Calculated properties

compound  symmetry  system  measured  functional  result
KBr3  R-3m  -  -  DFT (PBEsol)  elastic constant C11 8.46 GPa; elastic constant C12 7.82 GPa; elastic constant C13 8.64 GPa; elastic constant C33 22.00 GPa; elastic constant C44 0.30 GPa
sodium chromate (Na2CrO4)  R-3, No. 148  ε_biax = +1% in the (0001) plane, all other strains zero  unstrained Na2CrO4 (Cmcm): refractive index 1.788 (powder, at 589 nm, greatest principal value, grain immersion in white light)  DFT (r2SCAN)  lowest optical phonon at the zone centre (negative if imaginary) 32.41 cm⁻¹; mean electronic relative permittivity 2.526; long-wavelength refractive index (mean over directions) 1.589; birefringence (extraordinary less ordinary index) 0.002
Sr3Cr2O8  R-3m, No. 166  ε_[0001] = +1.5%, uniaxial  unstrained Sr3Cr2O8 (monoclinic, orbitally ordered, C2/c): saturation moment per atom 0.1515 μB (single crystal, in a saturating field, 1.5 K, pulsed high-field magnetisation)  DFT (PBEsol)  magnetic moment 0.15 μB per atom
Pd2CuIn  P4/mmm, No. 123  -  -  DFT (PBEsol)  elastic constant C13 137.7 GPa; elastic constant C33 213.2 GPa; elastic constant C44 86.98 GPa; Poisson's ratio (Hill average) 0.327; longitudinal speed of sound in a polycrystal 4.769 km/s; transverse speed of sound in a polycrystal 2.421 km/s